[HSE06@PBE] BaCaF4 (R-3m), Lu substituting for Ba, 1 in 4: computed largest energy gap near the Fermi level = 6.891 eV, computed E_LUMO − E_HOMO = 0.652 eV, cell spin magnetic moment = 1 μB, maximum site-projected spin moment = 0.032 μB
[optB86b-vdW] Mo2S3Se (P3m1, #156), As_S (site 3 of 3), substitution level 1/12: computed largest energy gap near the Fermi level = 0.498 eV, computed E_LUMO − E_HOMO = 0.000 eV; vs expt.: Mo2S3Se (alloy, P63/mmc): optical gap 1.79 eV (1 layer, photoluminescence)
[PW91] Ge3Si3N8 (Pm): computed largest energy gap near the Fermi level = 3.493 eV, computed E_LUMO − E_HOMO = 3.493 eV
[r²SCAN] CrF3 (R-3c, #167), neutral Va_Cr, supercell size: 32 atoms: computed largest energy gap near the Fermi level = 0.956 eV, computed E_LUMO − E_HOMO = 0.534 eV
[LDA] InAl4As4Sb (Imm2, #44), Ga_Al (site 2 of 4), substitution level 1/12: computed largest energy gap near the Fermi level = 0.796 eV, computed E_LUMO − E_HOMO = 0.796 eV
[HSEsol] MgGa2GeN4 (I-4, #82), Sc_Ga (site 2 of 2), substitution level 1/10: computed largest energy gap near the Fermi level = 3.280 eV, computed E_LUMO − E_HOMO = 3.280 eV
[GGA-PBEsol] HfTiO4 (Pmc21, #26), neutral Va_O (next to 2 Ti), supercell size: 24 atoms: computed largest energy gap near the Fermi level = 2.774 eV, computed E_LUMO − E_HOMO = 0.352 eV; vs expt.: HfTiO4 (orthorhombic, Pbcn): optical gap 3.42 eV (film, annealed, indirect allowed transition, XPS Hf:Ti 0.38:0.62, optical absorption)
[GGA-PBE] AgI (I-4m2, #119), neutral Li_i, (001)-oriented, in-plane biaxial strain of +3%, supercell size 32 atoms (remark: doubtful: the moment doesn't fit the electron count, so bands are partly filled on this k-mesh): computed largest energy gap near the Fermi level = 1.020 eV, computed E_LUMO − E_HOMO = 0.000 eV; vs expt.: undoped AgI (phase not stated): band gap 2.8 eV (298 K)
[GGA-PBE] Zr3GeO8 (I-42m), neutral Ge-on-Zr antisite (8-fold site), 24-atom cell: computed largest energy gap near the Fermi level = 1.772 eV, computed E_LUMO − E_HOMO = 1.772 eV
[HSE06] YScInN3 (P3m1, #156), neutral Sc_In, supercell size: 24 atoms: computed largest energy gap near the Fermi level = 1.976 eV, computed E_LUMO − E_HOMO = 1.976 eV
[GGA-PBE] double perovskite Ba2MgWO6: computed largest energy gap near the Fermi level = 2.961 eV, computed E_LUMO − E_HOMO = 2.961 eV
[GGA-PBE] InAlN2 (Cm, #8), Si_Al (site 2 of 3), 11.1% Si doping: computed largest energy gap near the Fermi level = 0.971 eV, computed E_LUMO − E_HOMO = 0.000 eV; vs expt.: Al0.5In0.5N (alloy, wurtzite, P63mc): optical gap 2.56 eV (film, sputtered on sapphire, degenerate n-type 10^20-10^21 cm-3, Burstein-Moss shifted)